{"formula": "TlOsOBr4", "sg": "C2/m", "xc": "vdW-DF3-opt2", "enthalpy of formation [eV per atom]": -0.6}
{"formula": "Rb8Pd3Sb8", "sg": "C2/m", "xc": "r2SCAN+rVV10", "volumetric mass density [g/cc]": 4.80, "decomposition energy ΔEd (compound minus competing phases) [meV atom⁻¹]": 27, "cohesive energy Ec [eV per atom]": 2.78}
{"formula": "Al₂SrSi₄", "sg": "Cmc2₁, orthorhombic", "case": "no spin", "xc": "r2SCAN+D3", "average volume per atom [Å³/atom]": 21}
{"formula": "AlScLa₂O₆", "sg": "C2/m, monoclinic", "xc": "DFT-r2SCAN", "net magnetic moment μ [μ_B/atom]": 0.0}
{"formula": "rock-salt CsH", "sg": "Fm-3m", "xc": "derived from G0W0 from HSE06", "band gap increase from HSE06 to G0W0 [eV]": 1.60}
{"formula": "B₂F₄", "sg": "P2₁/c, monoclinic", "xc": "optB86b-vdW", "average volume per atom [Å³/atom]": 13, "experimental value": "volume 14.07 Å³/atom (diffraction)"}
{"formula": "Fe₂Rb₃O₅", "sg": "Cm, monoclinic", "xc": "r2SCAN+U", "average volume per atom [Å³/atom]": 22}
{"formula": "ZrCaO₂", "sg": "P6₃/mmc, hexagonal", "xc": "DFT-PBE", "net magnetic moment μ [μ_B/atom]": 0.0}